First-principles data

Calculations on Cs2AgPbBr2Cl4 [I4/mmm] with r2SCAN yield an α²F-weighted log-average phonon energy from r2SCAN of 9.6 meV, a r2SCAN London penetration depth λ_L in the clean limit of 106 nm, an intrinsic coherence length ξ_0 from r²SCAN of 2814 nm and a r2SCAN product λ⟨ω²⟩ of EPC constant and mean square phonon frequency of 75 meV².
Calculations on MnSbSe2I [C2/m] with r2SCAN+rVV10 yield a formation energy of -0.59 eV per atom.
With an independent-particle absorption spectrum (r2SCAN, shifted to HSE06's gap), we obtain for tetragonal B₂O₈Sn₄Zn [P4̄, tetragonal] a Δn(589 nm) of 0.114, a refractive index at 589 nm of 2.15 and a calculated absorption onset relative to the band gap of 0.35 eV.
With r2SCAN, we obtain for Ta4NiGa [P4/mcc] a Fermi velocity (RMS average) of 2.85 10⁵ m/s.
Calculations on rhombohedral B₂Nb [R3̄m, rhombohedral] with r2SCAN, Reuss's bound at 300 K yield a B_R (300 K, r2SCAN) of 273 GPa.
With r2SCAN+rVV10, we obtain for monoclinic Cu₂Te₄TiTl₂ [C2/m, monoclinic] a V/N of 26.3 Å³ per atom.
With PBE, we obtain for cubic Ba₄ORb₂ [F4̄3m, cubic] a largest atomic magnetic moment of 0.07 μ_B, a magnetization of 0.03 T, an absolute DOS spin polarization at E_F of 15 % and a magnetic energy difference ΔE = E_other − E_FM (lowest-energy other order) of 13 meV per magnetic atom.
With PBEsol, Reuss's bound at 300 K, we obtain for tetragonal ordered Sr₀.₅Ca₀.₅Tl₈ [P4/mmm, tetragonal] a PBEsol-calculated K_Reuss at 300 K of 31.4 GPa.
Calculations on B2 AgYb with anisotropic Eliashberg theory in PBEsol yield an anisotropic Eliashberg T_c of 0.0 K.
Calculations on rhombohedral CO₃Ra [R3m, rhombohedral] with r2SCAN yield a density of 5.83 g/cm³, an energy above the convex hull of competing phases of 17 meV/atom and a cohesive energy per atom of 5.89 eV per atom.
Calculations on NiPdBe2 [P4/mmm] with r2SCAN yield a V/N of 9.9 Å³ per atom.
With r2SCAN+rVV10, we obtain for TlCu2S2 [I4/mmm] a formation energy of -0.35 eV per atom.
Calculations on rhombohedral BaBi₂Sb₂Sn₂ [R3̄m, rhombohedral] with r2SCAN with spin-orbit coupling yield an E_inv (r2SCAN, negative for inverted bands) of -0.86 eV.
Calculations on α-GaO₄P [P3₁21, trigonal] with HSE06 yield a calculated E_gap of 6.68 eV. Experiment gives it a band gap of 7.1 eV.
With r2SCAN, we obtain for tetragonal BiCsPbRh₂ [P4/nmm, tetragonal] a charge-current spin polarization P_j (majority spin positive) of 0.0 %, a min. plasma freq. over all directions of 0.64 eV, a maximum plasma frequency over all directions of 3.31 eV, an electron mean free path–resistivity product λρ_0 of 36.5 10⁻¹⁶ Ω m², a resistivity times electron mean free path along the axis where the product is smallest of 24.9 10⁻¹⁶ Ω m² and a worst-axis ρλ product of 538.1 10⁻¹⁶ Ω m².
With r2SCAN, we obtain for rhombohedral B₂Na₃Pt₇ [R3̄m, rhombohedral] a room-temperature resistivity of 20.6 uOhm cm.